With AM05, we obtain for AlB2N3 (space group Cmc21) (at a pressure of 16 GPa) (remark: doubtful) a hole conductivity effective mass (directional harmonic mean) of 1.150 m_e.
Calculations on cubic strontium stannate with DFT-PBEsol (remark: doubtful) yield a hole conductivity effective mass (directional harmonic mean) of 0.996 m_e.
With DFT-PBEsol, we obtain for NaAgFBr (space group R3m) (remark: doubtful) a hole conductivity effective mass (directional harmonic mean) of 1.056 m_e.
Calculations on bismuth scandate (space group R3c) (-1.5% equibiaxial strain in (0001), other strain components zero) with DFT-PBE (remark: doubtful) yield a hole conductivity effective mass (directional harmonic mean) of 2.224 m_e.
With DFT-PBE, we obtain for the lithium tantalum niobium oxide Li2TaNbO6 (space group R3) (under biaxial strain of +2% in the (0001) plane) (remark: doubtful) a hole conductivity effective mass (directional harmonic mean) of 2.027 m_e.
Calculations on anatase hafnia (space group I41/amd) (under biaxial strain of -0.5% in the (001) plane) with vdW-DF (remark: doubtful) yield a hole conductivity effective mass (directional harmonic mean) of 1.918 m_e.
Calculations on the barium cadmium phosphide BaCd2P2 (space group P-3m1) (under biaxial strain of -0.8% in the (0001) plane) with DFT (LDA) yield a hole conductivity effective mass (directional harmonic mean) of 0.160 m_e, an E(ε) − E(0) of 1.417 meV atom⁻¹ and an average of the two in-plane principal stresses (tension taken as positive) of -1.115 GPa.
With DFT-PBE, we obtain for the lithium tantalum oxide Li5TaO5 (space group C2/m) (remark: doubtful) a hole conductivity effective mass (directional harmonic mean) of 1.796 m_e.
With DFT-PBE, we obtain for SnSi3O8 (space group Fmm2) (remark: doubtful) a hole conductivity effective mass (directional harmonic mean) of 1.832 m_e.
Calculations on KScZr2O6 (space group Amm2) with mBJ yield a hole conductivity effective mass (directional harmonic mean) of 2.165 m_e.
With DFT (r2SCAN), we obtain for hexagonal sodium antimonide (space group P63/mmc) (under biaxial strain of -0.75% in the (0001) plane) a hole conductivity effective mass (directional harmonic mean) of 0.353 m_e, an E(ε) − E(0) of 0.634 meV atom⁻¹ and an average of the two in-plane principal stresses (tension taken as positive) of -0.473 GPa.
Calculations on argutite (germania) (under biaxial strain of +1% in the (001) plane) with DFT (r2SCAN) yield a hole conductivity effective mass (directional harmonic mean) of 1.322 m_e, an E(ε) − E(0) of 2.219 meV atom⁻¹ and an average of the two in-plane principal stresses (tension taken as positive) of 3.728 GPa.
Calculations on the vanadium titanium niobium oxide VTiNbO6 (space group Cm) with DFT (r2SCAN) (remark: doubtful) yield a hole conductivity effective mass (directional harmonic mean) of 3.103 m_e.
With DFT-PBE, we obtain for the potassium indium titanium oxide KInTi2O6 (space group I-42m) (at a pressure of 4 GPa) a hole conductivity effective mass (directional harmonic mean) of 1.288 m_e.
Calculations on the cesium sodium selenide CsNaSe (space group F-43m) with DFT-PBEsol (remark: doubtful) yield a hole conductivity effective mass (directional harmonic mean) of 2.037 m_e.
With SCAN, we obtain for rhombohedral BTO (under biaxial strain of +0.8% in the (10-10) plane) (remark: doubtful) a hole conductivity effective mass (directional harmonic mean) of 1.450 m_e.
Calculations on Ag4SSe (space group Amm2) with PW91 yield a hole conductivity effective mass (directional harmonic mean) of 0.412 m_e.
With PBE+D3, we obtain for silver tetrachloroaluminate (space group P-42c) a hole conductivity effective mass (directional harmonic mean) of 1.652 m_e.
With rev-vdW-DF2, we obtain for GeSc4Te7 (space group P-3m1) a hole conductivity effective mass (directional harmonic mean) of 0.384 m_e.
With DFT (r2SCAN), we obtain for InAl2As2Sb (space group Imm2) (-3% strain along [001], no Poisson relaxation) a hole conductivity effective mass (directional harmonic mean) of 0.196 m_e, an E(ε) − E(0) of 6.955 meV atom⁻¹ and a uniaxial stress (tension positive) of -2.801 GPa.
With r2SCAN+rVV10, we obtain for the tungsten molybdenum oxide WMoO6 (space group P21/m) a hole conductivity effective mass (directional harmonic mean) of 1.689 m_e.
With AM05, we obtain for InScGaAlO6 (space group R3) (remark: doubtful) a hole conductivity effective mass (directional harmonic mean) of 7.180 m_e.
With DFT-PBEsol, we obtain for the cadmium mercury zinc sulfide CdHgZn2S4 (space group P3m1) (+3% equibiaxial strain in (0001), other strain components zero) a hole conductivity effective mass (directional harmonic mean) of 0.329 m_e, an E(ε) − E(0) of 15.97 meV atom⁻¹ and an average of the two in-plane principal stresses (tension taken as positive) of 3.835 GPa.
Calculations on gold monobromide (space group P42/ncm) (under biaxial strain of +2.4% in the (001) plane) with DFT-PBE yield a hole conductivity effective mass (directional harmonic mean) of 0.659 m_e.
With DFT-PBEsol, we obtain for the mercury zinc sulfide HgZnS2 (space group Cm) (+1.5% uniaxial strain parallel to [010]) a hole conductivity effective mass (directional harmonic mean) of 0.218 m_e, an E(ε) − E(0) of 0.942 meV atom⁻¹ and a uniaxial stress (tension positive) of 0.901 GPa.
With DFT (r2SCAN), we obtain for SnSi3Ge4 (space group P-4m2) (+1.6% uniaxial strain along [001]) a hole conductivity effective mass (directional harmonic mean) of 0.118 m_e, an E(ε) − E(0) of 1.949 meV atom⁻¹ and a uniaxial stress (tension positive) of 1.717 GPa.
Calculations on wurtzite-derived zinc silicon nitride (+1% uniaxial strain parallel to [100]) with r2SCAN+rVV10 yield a hole conductivity effective mass (directional harmonic mean) of 1.146 m_e.
With DFT-PBE, we obtain for InGaAlP3 (space group Imm2) a hole conductivity effective mass (directional harmonic mean) of 0.243 m_e.
With DFT (LDA), we obtain for Sb2SSeTe (space group R3m) a hole conductivity effective mass (directional harmonic mean) of 0.196 m_e.
With DFT (r2SCAN), we obtain for WZ indium(III) phosphide (+1.5% uniaxial strain parallel to [0001]) a hole conductivity effective mass (directional harmonic mean) of 0.192 m_e, an E(ε) − E(0) of 2.175 meV atom⁻¹ and a uniaxial stress (tension positive) of 1.792 GPa. Experiment gives InP (P63mc) a hole mass of 0.81 m_e (nanostructure, along c, magneto-photoluminescence up to 29 T).
Calculations on Ca2SrP2O8 (space group R-3m) with PBEsol+D3(BJ) (remark: doubtful) yield a hole conductivity effective mass (directional harmonic mean) of 1.504 m_e.
Calculations on Ge5Si7 (space group Cm) (under biaxial strain of -0.5% in the (001) plane) with DFT-PBEsol yield a hole conductivity effective mass (directional harmonic mean) of 0.164 m_e.